Crystal & Space group & System & lab value & Method & Remark & Calculated band gap [eV] \\
\hline
RbSeTeY & R3m & - & - & BLYP & - & 1.51 \\
GeO$_{4}$Si & P1 & at 4 GPa & - & HSE06 & - & 6.58 \\
BaHf$_{2}$O$_{6}$Pb & Imm2 & - & - & r²SCAN+rVV10 & - & 4.10 \\
H$_{3}$LiOS & C2/m & - & - & DD-PBE0 & - & 7.32 \\
Cu$_{4}$InO$_{8}$Y$_{3}$ & R$\bar{3}$m & - & - & HSE06 & - & 3.14 \\
Sn2PtS3Se3 & P3m1 & -1.2% uniaxial strain along [0001] & - & HSE06+D3(BJ) & - & 0.71 \\
ZrPt2Zn & Fm-3m & - & - & LDA & - & 0.00 \\
KTaF6 & Fm-3m & - & - & DSH & - & 13.98 \\
CsK$_{2}$RbS$_{2}$ & P4mm & - & - & r²SCAN+D3(BJ) & - & 2.82 \\
Cu$_{4}$LaLuNi$_{6}$ & P6/mmm & - & - & r²SCAN & - & 0.00 \\
CrMoSi3C5 & R3m & - & - & HSE12s & - & 0.00 \\
Zr2Au2GaAl & P-6m2 & - & - & PBEsol & - & 0.00 \\
Al3BN2P2 & P-4m2 & - & - & LAK & - & 1.08 \\
CsSiSe3 & P-1 & - & - & HSE06 & - & 2.47 \\
Ga$_{3}$Hf$_{2}$Zr & Cmmm & +2.25% biaxial strain in the (001) plane, other dimensions held & - & r²SCAN+SOC & - & 0.00 \\
AlI$_{3}$Na$_{2}$ & Immm & - & - & HSE06 & - & 2.45 \\
scheelite NbO$_{4}$Y & - & - & NbO4Y (monoclinic fergusonite, C2/c): band gap 4.55 eV (powder, UV-vis diffuse reflectance) & WC & - & 3.87 \\
AgSn$_{2}$ & Fm$\bar{3}$m & +1.6% biaxial strain in the (111) plane & - & r²SCAN+SOC & - & 0.00 \\
In6S2Se2Te5 & C2/m & - & - & HSE06+D3(BJ) & - & 0.00 \\
Mo$_{2}$SSe$_{2}$Te & Pm & +2% biaxial strain in the (001) plane & - & HSE06+D3 & - & 1.14 \\
B$_{4}$YZr & P6/mmm & 2 + 2 superlattice & - & HSE12s & - & 0.00 \\
BrClSr & R$\bar{3}$m & - & - & optB88-vdW & - & 4.73 \\
Pb$_{2}$Rb$_{2}$Se$_{4}$Sr & C2/m & - & - & r²SCAN0 & - & 2.45 \\
GeSbZr & P4/nmm & +2% uniaxial strain along [001] & - & OFR2 & - & 0.00 \\
Al$_{5}$As$_{3}$P$_{2}$ & I$\bar{4}$m2 & +1% biaxial strain in the (110) plane & - & PBEsol & - & 1.23 \\
CrCu$_{3}$Se$_{4}$ & P$\bar{4}$3m & - & - & optB86b-vdW+SOC & - & 0.00 \\
Pb$_{2}$SnSrTe$_{4}$ & P2/m & on the lattice of CaPb2SnTe4 & - & HSE06 & - & 0.89 \\
MnNb$_{2}$Ru & Fm$\bar{3}$m & - & - & LDA & - & 0.00 \\
O$_{4}$SbSc & Cmmm & - & - & TASK & - & 3.11 \\
AlPd$_{2}$Y & P6$_{3}$/mmc & - & - & r²SCAN & - & 0.00 \\
RhTaZr$_{2}$ & P4/mmm & - & - & HSE06 & - & 0.00 \\
AsBGaN & P$\bar{6}$m2 & at 2 GPa & - & rev-vdW-DF2 & doubtful: two programs disagree under rev-vdW-DF2 & 0.00 \\